Computed values

Formula  Symmetry  System  Method  Remark  V/N [Å^3/atom]  experiment
intermetallic Ag3Cd  P63/mmc  -  DFT-PBE  -  18  -
AlInPAs  Pm  +3% uniaxial strain along [010]  PET-OMAD-S+D3(BJ) (machine-learned potential)  -  24  -
Cd2SeTe  C2/m  -  PET-MAD-S 1.6 (machine-learned potential)  -  26  -
ZrSiC2  R3m  -  DFT-PBE  -  13  -
AlB2-type hafnium diboride  P6/mmm  -  PBE+U  -  10  volume = 9.90 Å³/atom (diffraction)
zinc-blende GaSb  F-43m  -  PBE+D3  -  29  -
AlGaNSb  R3m  -  rev-vdW-DF2  -  19  -
Mg3CdZn2O6 (magnesium cadmium zinc oxide)  P3m1  -  SevenNet-l3i5 (machine-learned potential)  -  13  -
TiNbB4 (titanium niobium boride)  P6/mmm  -  DFT (r2SCAN)  -  9  -
HfSi2N4  Cc  -  SevenNet-0+D3(BJ) (machine-learned potential)  -  11  -
In6As3SbP2  P31m  -1% uniaxial strain along [0001]  DFT-PBEsol  -  28  -
CdZn3S2SeTe  Cm  +1.5% biaxial strain in the (001) plane  PET-OMAD-S (machine-learned potential)  -  24  -
intermetallic MgMnBi  F-43m  -  DFT-PBEsol  -  23  -
zirconium nitride  P63/mmc  +1% uniaxial strain along [0001]  DFT (r2SCAN)  -  13  unstrained ZrN (Fm-3m): volume = 11.99 Å³/atom (diffraction)
rubidium chloride  Pm-3m  +2.4% uniaxial strain along [110]  DFT-PBEsol  -  30  unstrained RbCl (Fm-3m): volume = 35.60 Å³/atom (diffraction)
PbSiS4  I-4  at 3 GPa  DFT-PBEsol  -  22  -
Na2CuCrF7  Imma  -  PBE+U  -  13  -
NbSSe  P-6m2  -  GFN1-xTB (tight binding)  -  16  -
Ca2CdSnCl8 (calcium cadmium tin chloride)  P4mm  -  optB88-vdW  -  28  -
CdHgAsBr  R3m  -2.4% uniaxial strain along [0001]  DFT (r2SCAN)  -  31  -
beta-gallium(II) sulfide  -  -  DFT (LDA)  -  21  volume = 21.57 Å³/atom (diffraction)
Na2TaNbO6 (sodium tantalum niobium oxide)  P4/mmm  -  DFT (LDA)  -  12  -
ReMo3S5Se3  Pm  -  GFN1-xTB (tight binding)  doubtful: it relaxed to a cell whose proportions differ from the given one's by over 8%  19  -
hexagonal germanium dioxide  -  -  MACE-MPA-0 (machine-learned potential)  -  14  volume = 13.53 Å³/atom (diffraction)